First-principles data

* NiSnSr (C2/m): r2SCAN meta-GGA volume 25.2 Å³ per atom
* LaNOSr (R3m): MACE-MPA-0+D3(BJ) (machine-learned potential) formation energy -2.22 eV per atom
* InSb2Se, sheet: HSE06+D3(BJ) calculated band gap 0.00 eV
* CaLaSeTe (P4mm), 2 + 2 superlattice: MVS density of states within about 0.4 eV of the Fermi level 0.384 states/eV per atom
* CGaZr3 (Cmcm): r2SCAN meta-GGA volume 17.8 Å³ per atom
* Co2NiPdSi4 (P1), 1 + 1 superlattice: DFT-LDA density of states within about 0.4 eV of the Fermi level 0.371 states/eV per atom
* ordered Sn0.5Ge0.5Se2 (P222_1), 2 + 2 superlattice: r2SCAN meta-GGA volume 30.3 Å³ per atom
* discandium carbide (P-3m1): RPA@r2SCAN formation energy -0.52 eV per atom
* post-perovskite magnesium metagermanate: r2SCAN meta-GGA calculated band gap 3.61 eV [measured: MgGeO3 (Pbca): optical gap = 5.68 eV (polycrystal, 295 K, diffuse reflectance)]
* PbRh10Sn (Cmmm), 2 + 2 superlattice: r2SCAN meta-GGA volume 14.9 Å³ per atom
* BaCa2Zn2CdIn (R3m), 1 + 1 superlattice: r2SCAN+SOC density of states within about 0.4 eV of the Fermi level 0.612 states/eV per atom
* Ti2CoSb (P21/m): r2SCAN+rVV10 volume 16.8 Å³ per atom
* Sc3PS2 (Immm): BEEF-vdW density of states within about 0.4 eV of the Fermi level 0.457 states/eV per atom
* Co2FeAl (Fm-3m): HISS calculated band gap 0.00 eV
* CoMoRhTa (Pmmm): r2SCAN meta-GGA density of states within about 0.4 eV of the Fermi level 0.827 states/eV per atom
* Ru2Ta5V5 (Pmma), 2 + 2 superlattice: r2SCAN+SOC calculated band gap 0.00 eV
* Ge4PoSTe2 (Fmm2): GGA-PBEsol formation energy -0.07 eV per atom
* CrFePt6 (P4/mmm), 1 + 1 superlattice: DFT-LDA net magnetic moment 0.83 μB per atom
* AlNi2YZr (Imm2): PET-OMat-S (machine-learned potential) shear modulus (Hill average) 27.59 GPa, Young's modulus (Hill average) 76.22 GPa, highest zone-centre vibration of the computed cell 323.2 cm⁻¹, Poisson's ratio (Hill average) 0.382, longitudinal speed of sound in a polycrystal 4.828 km/s, transverse speed of sound in a polycrystal 2.113 km/s
* AsHf2 (I4/mmm): PET-OMAD-S (machine-learned potential) formation energy -0.75 eV per atom
* HfNZnZr (Amm2), 1 + 1 superlattice: HSE06 hybrid DFT (remark: doubtful: it includes the strain energy of another functional's geometry) formation energy -1.07 eV per atom
* Pd3AuIn (C2/c): MACE-MPA-0 (machine-learned potential) elastic Debye temperature 232.6 K
* ordered CdSi0.5Ge0.5N2 (I-4), 1 + 1 superlattice: DFT-LDA hole mass (harmonic mean over directions) 1.042 m_e
* FeLi2Nb2Pb2Ru (P-4m2), 1 + 1 superlattice: BEEF-vdW (remark: doubtful: it includes the strain energy of another functional's geometry) formation energy 0.06 eV per atom